W6O15N (Pm), wavelength: 555, thickness: 200 by GGA-PBEsol -> minimum plasma energy over polarizations 0.96 eV, ω_p,mid/ω_p,max (principal values) 0.69, width of the transparency window above the lowest plasmon 0.74 eV, optical reflectance for 555 nm light 19 %, localised surface plasmon Q factor (−ε_1/ε_2) for 555 nm light 0.00, perceptual lightness L* 51
Sb2Te3 (Pnma), temperature: 300 by r²SCAN+rVV10 -> largest eigenvalue of κ_lat (r2SCAN, phonon BTE, T = 300 K) 1.65 W/mK, isotopically pure average lattice thermal conductivity at room temperature (r2SCAN, BTE) 0.90 W/mK, 4ph scattering rate Γ_4ph normalised by the total rate for heat-carrying modes at room temperature (BTE with r2SCAN force constants) 7.9 %, Λ_50 at room temperature (phonon BTE, r2SCAN) 16.0 nm
Cu2TiTe3 (#59), temperature: 300 by Boltzmann equation in r²SCAN+rVV10 -> average κ_L at room temperature (BTE, r2SCAN) 1.72 W/mK, worst-direction phonon thermal conductivity k_ph at room temperature (Boltzmann transport, r2SCAN) 0.58 W/mK, κ_ph anisotropy ratio (max/min, 300 K, r2SCAN-BTE) 4.62, ⟨Γ/ω⟩ (phonon BTE, r2SCAN, 300 K) 2.33 %, ratio of coherence conductivity κ_c to total lattice thermal conductivity κ_L at room temperature (BTE with the r2SCAN functional) 4.35 %
Sr2CaP2 (Cmc21) by r²SCAN+rVV10 -> atomic volume 29.7 A^3/atom
Ba2GeP2N6 (#20), wavelength: 248, thickness: 2000, diameter: 50, bias: 3, gap: HSE06, bands: semilocal by HSE06, with r²SCAN's spin-orbit correction -> calculated band gap energy E_g of the photodiode material 4.53 eV
MgAlB4 (Cmmm), (221) surface by r²SCAN -> electron work function 4.28 eV
RbIrNbO6 (P2), (11-1) surface by r²SCAN (remark: perhaps lowered by a distortion) -> surface energy 0.70 J/m2
Lu2Si2O7 (C2/m) by DD-r²SCANH with spin-orbit coupling -> calculated E_gap 8.25 eV [experiment: optical gap 7.15 eV (10 K, exciton peak in synchrotron VUV luminescence excitation)]
InGeAsS (#160), donors: 5, acceptors: 5, bias: 0.3 by HSE06 with spin-orbit coupling -> calculated minimum direct gap minus fundamental gap 0.04 eV, n-side electron DOS mass 0.45 m0
BeCoCr4O8 (#216) by r²SCAN+U -> net magnetic moment μ 0.00 μ_B/atom
La3CrS6 (#58), (011) facet by r²SCAN -> surface energy 0.84 J/m2
K2Cd3Te4 (#62), temperature: 300 by r²SCAN+rVV10 -> phonon thermal conductivity along the c axis at room temperature from r2SCAN Boltzmann transport calculations 0.64 W/mK